DFT results

DFT (PBEsol) run on AlNi5 (space group Cmmm), tin at the aluminum position (Sn_Al), 1 out of 6 finished: a-axis lattice constant = 3.546 Å, unit-cell edge length b = 10.51 Å, c lattice constant = 3.503 Å, doped-site bond distance d_avg, averaged over the 12 nearest neighbours = 2.550 Å, relative change in mean atomic volume = 1.688 %
HSE06+D3 run on Sr2TeI2 (space group C2/m) finished: a-axis lattice constant = 4.754 Å, c lattice constant = 32.91 Å, density ρ = 4.305 g/cm^3, ⟨dNN⟩ = 3.292 Å, average distance d_avg from Te to the 6 nearest atoms = 3.352 Å
r2SCAN meta-GGA run on Pd6Cu5Ge (space group Cmmm) finished: a-axis lattice constant = 4.234 Å, unit-cell edge length b = 12.71 Å, c lattice constant = 5.964 Å, density ρ = 10.65 g/cm^3, ⟨dNN⟩ = 2.560 Å, shortest nearest-neighbor distance = 2.545 Å
r2SCAN meta-GGA run on Pt2Si (space group I4/mmm) finished: a-axis lattice constant = 3.942 Å, c lattice constant = 5.961 Å, density ρ = 14.99 g/cm^3, ⟨dNN⟩ = 2.471 Å, average distance d_avg from Pt to the 10 nearest atoms = 2.700 Å [experiment: a = 3.933, c = 5.91 Å, density 16.268 g/cm³ (X-ray)]
DFT (PBEsol) run on FeRh2Se4 (space group P-1) finished: a-axis lattice constant = 3.637 Å, unit-cell edge length b = 6.218 Å, c lattice constant = 6.336 Å
r2SCAN meta-GGA run on PtS2Se4Ta2, sheet finished: a-axis lattice constant = 3.359 Å, unit-cell edge length b = 18.87 Å, out-of-plane distance between the outermost atoms = 3.498 Å
r2SCAN meta-GGA run on AuCa2Ga (space group Fm-3m), cadmium at the gallium position (Cd_Ga), 1 out of 8 finished: a-axis lattice constant = 7.273 Å, doped-site bond distance d_avg, averaged over the 8 nearest neighbours = 3.211 Å, relative change in mean atomic volume = 0.768 %
r2SCAN meta-GGA run on Al3Ca2MgPt4 (space group P-4m2) finished: a-axis lattice constant = 4.174 Å, c lattice constant = 10.82 Å
r2SCAN meta-GGA run on Al6AsN5 (space group R3), germanium at the arsenic position (Ge_As), 1 out of 4 finished: a-axis lattice constant = 5.653 Å, c lattice constant = 15.62 Å, doped-site bond distance d_avg, averaged over the 4 nearest neighbours = 2.306 Å, relative change in mean atomic volume = 0.115 %
r2SCAN+D3(BJ) run on Nb2S8TaW (space group Pmm2) finished: a-axis lattice constant = 3.288 Å, unit-cell edge length b = 12.23 Å, c lattice constant = 5.712 Å, density ρ = 5.836 g/cm^3, ⟨dNN⟩ = 2.438 Å, average distance d_avg from Ta to the 6 nearest atoms = 2.458 Å
r2SCAN meta-GGA run on AuPt3Si4Sr2 (space group P-4m2), lithium at the gold position (Li_Au), 1 out of 4 finished: a-axis lattice constant = 4.341 Å, c lattice constant = 9.892 Å, doped-site bond distance d_avg, averaged over the 4 nearest neighbours = 2.585 Å, relative change in mean atomic volume = -0.160 %
r2SCAN meta-GGA run on MgNi5 (space group Cmmm) finished: a-axis lattice constant = 3.565 Å, unit-cell edge length b = 10.74 Å, c lattice constant = 3.549 Å, density ρ = 7.764 g/cm^3, ⟨dNN⟩ = 2.458 Å, shortest nearest-neighbor distance = 2.430 Å
r2SCAN meta-GGA run on Al2B2Fe2Pd (space group Cmmm) finished: a-axis lattice constant = 2.905 Å, unit-cell edge length b = 17.61 Å, c lattice constant = 2.887 Å, density ρ = 6.606 g/cm^3, ⟨dNN⟩ = 2.135 Å, shortest nearest-neighbor distance = 1.747 Å
r2SCAN meta-GGA run on AlB2-type zirconium diboride (space group P6/mmm), lead at the zirconium position (Pb_Zr), 1 out of 8 finished: a-axis lattice constant = 3.155 Å, c lattice constant = 3.696 Å, doped-site bond distance d_avg, averaged over the 12 nearest neighbours = 2.682 Å, relative change in mean atomic volume = 3.259 %
HSE06 hybrid DFT run on Cl3IPdRb2 (space group Amm2) finished: a-axis lattice constant = 4.512 Å, unit-cell edge length b = 11.27 Å, c lattice constant = 10.04 Å, density ρ = 3.323 g/cm^3, ⟨dNN⟩ = 2.674 Å, shortest nearest-neighbor distance = 2.314 Å
r2SCAN meta-GGA run on GeNTa3 (space group Cmcm), arsenic at the germanium position (As_Ge), 1 out of 6 finished: a-axis lattice constant = 3.326 Å, unit-cell edge length b = 10.57 Å, c lattice constant = 8.144 Å, doped-site bond distance d_avg, averaged over the 8 nearest neighbours = 2.686 Å, relative change in mean atomic volume = 0.352 %
r2SCAN meta-GGA run on Zr4C2SbS (space group P-6m2), Sc substituting for Zr (site 1 of 2), 1 in 16 finished: a-axis lattice constant = 3.438 Å, c lattice constant = 13.09 Å, doped-site bond distance d_avg, averaged over the 3 nearest neighbours = 2.345 Å, relative change in mean atomic volume = -0.112 %
r2SCAN meta-GGA run on AuCu6Pt (space group P4/mmm), manganese at the platinum position (Mn_Pt), 1 out of 4 finished: a-axis lattice constant = 3.714 Å, c lattice constant = 7.386 Å, doped-site bond distance d_avg, averaged over the 12 nearest neighbours = 2.599 Å, relative change in mean atomic volume = -0.076 %
r2SCAN meta-GGA run on SrRu2GeP (space group I4mm), Ca substituting for Sr, 20% Ca finished: a-axis lattice constant = 4.165 Å, c lattice constant = 10.44 Å, doped-site bond distance d_avg, averaged over the 22 nearest neighbours = 3.499 Å, relative change in mean atomic volume = -1.926 %
DFT (PBEsol) run on FeN2 (space group Pnnm), O substituting for N, 1 in 16 finished: a-axis lattice constant = 3.822 Å, unit-cell edge length b = 4.565 Å, c lattice constant = 2.533 Å, ⟨dNN⟩ at the dopant site = 1.465 Å, relative change in mean atomic volume = 0.193 %
r2SCAN meta-GGA run on NbO6Pb2Ti (space group P4/mmm), antimony at the lead position (Sb_Pb), 1 out of 8 finished: a-axis lattice constant = 4.020 Å, c lattice constant = 7.999 Å, doped-site bond distance d_avg, averaged over the 12 nearest neighbours = 2.788 Å, relative change in mean atomic volume = 0.927 %
r2SCAN meta-GGA run on FeScSi (space group P4/nmm) finished: a-axis lattice constant = 3.935 Å, c lattice constant = 5.981 Å
r2SCAN meta-GGA run on AsPdRu (space group F-43m) finished: a-axis lattice constant = 5.746 Å
r2SCAN meta-GGA run on matlockite-type calcium hydride chloride finished: a-axis lattice constant = 3.808 Å, c lattice constant = 6.904 Å [experiment: a = 3.843, c = 6.847 Å (PbFCl type)]
DFT (PBEsol) run on Cl6GeTlV (space group P312) finished: a-axis lattice constant = 6.518 Å, c lattice constant = 6.780 Å
r2SCAN meta-GGA run on KNaTl2O2 (space group Cm), Zn substituting for Tl (site 1 of 2), 1 in 12 finished: a-axis lattice constant = 13.02 Å, unit-cell edge length b = 3.540 Å, c lattice constant = 6.050 Å, doped-site bond distance d_avg, averaged over the 3 nearest neighbours = 1.917 Å, relative change in mean atomic volume = 0.658 %
r2SCAN meta-GGA run on B2Mo3 (space group P4/mbm), aluminum at the molybdenum position (Al_Mo) (6-fold site), 1 out of 18 finished: a-axis lattice constant = 5.991 Å, c lattice constant = 3.156 Å, doped-site bond distance d_avg, averaged over the 6 nearest neighbours = 2.374 Å, relative change in mean atomic volume = -0.310 %
r2SCAN meta-GGA run on Bi3SSc5 (space group P63/mcm) finished: a-axis lattice constant = 8.629 Å, c lattice constant = 6.280 Å
HSE06+D3 run on Br6InRh (space group C2) finished: a-axis lattice constant = 6.590 Å, unit-cell edge length b = 11.39 Å, c lattice constant = 6.705 Å, density ρ = 4.848 g/cm^3, ⟨dNN⟩ = 2.505 Å, conventional-cell β = 108.4 °
r2SCAN meta-GGA run on AcBiK2Te4 (space group P2/m) finished: a-axis lattice constant = 8.162 Å, unit-cell edge length b = 4.719 Å, c lattice constant = 8.674 Å, density ρ = 5.366 g/cm^3, ⟨dNN⟩ = 3.312 Å, conventional-cell β = 108.4 °
DFT (PBEsol) run on MgZr2Au3, (101) film, about 12 Å thick ({301} on the underlying tetragonal axes) finished: a-axis lattice constant = 3.109 Å, unit-cell edge length b = 11.84 Å, ⟨dNN⟩ = 2.825 Å, out-of-plane distance between the outermost atoms = 10.96 Å
r2SCAN meta-GGA run on VSi2 (vanadium disilicide) (space group P3212), zirconium at the vanadium position (Zr_V), 1 out of 9 finished: a-axis lattice constant = 4.591 Å, c lattice constant = 6.390 Å, doped-site bond distance d_avg, averaged over the 10 nearest neighbours = 2.673 Å, relative change in mean atomic volume = 3.659 %